Calculated properties

We ran r2SCAN on Ca2HfZrO6 [P4/mmm] and found that its volume is 13.8 Å³ per atom.

We ran PBE on WSiC2 [P3m1] (biaxially strained by -2.4% in the (10-10) plane) and found that its volume is 11.4 Å³ per atom.

When KLaZr2O6 [P4/mmm] (P = 5 GPa) is calculated with PBEsol, the volume is 13.5 Å³ per atom.

We ran PBE on vacancy-ordered double perovskite Cs2SnCl6 [Fm-3m] and found that its volume is 35.0 Å³ per atom. In the lab, Cs2SnCl6 (Fm-3m) shows a volume of 30.97 Å³/atom (diffraction).

When Ti2MoWCN [Imm2] (+1.5% biaxial strain in the (001) plane) is calculated with rSCAN, the volume is 12.7 Å³ per atom.

When Sn3GeSi2N8 [Pm] is calculated with PET-OMAD-S+D3(BJ) (machine-learned potential), the volume is 13.1 Å³ per atom.

We ran PBEsol on Mn3AlC [Pm-3m] and found that its volume is 10.6 Å³ per atom.

When HfVSi4 [Amm2] is calculated with PBE, the volume is 14.8 Å³ per atom.

We ran PBE on ordered W0.5Mo0.5O3 [Cmm2] (uniaxial strain ε = +2% along [100]) and found that its volume is 14.5 Å³ per atom.

When L12 Pt3Zn is calculated with CHGNet 0.3.0 (machine-learned potential), the volume is 15.2 Å³ per atom. In the lab, Pt3Zn (Pm-3m) shows a volume of 14.75 Å³/atom (diffraction).

We ran PBE on TiCoPtAl [P4mm] and found that its volume is 14.1 Å³ per atom.

We ran PET-MAD-S 1.6 (machine-learned potential) on Sr2TiNbO6 [Fm-3m] and found that its volume is 12.6 Å³ per atom.

We ran LDA on ZrTi3Si2Ge2 [Pmm2] (P = 12 GPa) and found that its volume is 14.1 Å³ per atom.

We ran GFN1-xTB (tight binding) on GeSi4C [Imm2] and found that its volume is 18.5 Å³ per atom.

When Cs4V2S5 [Cm] (biaxially strained by -0.8% in the (010) plane) is calculated with PET-OMat-S (machine-learned potential), the volume is 43.1 Å³ per atom.

We ran PBEsol on TiVO4 [I-4m2] (relaxed from F222) and found that its volume is 10.9 Å³ per atom.